Benchmark for Sm2Ti2O7 (Fd-3m)

Bulk modulus. Calculations give 202 GPa with r2SCAN and 199 GPa with PBEsol. In the lab it is 185.4 GPa (pyrochlore, single crystal, single-crystal high-pressure XRD).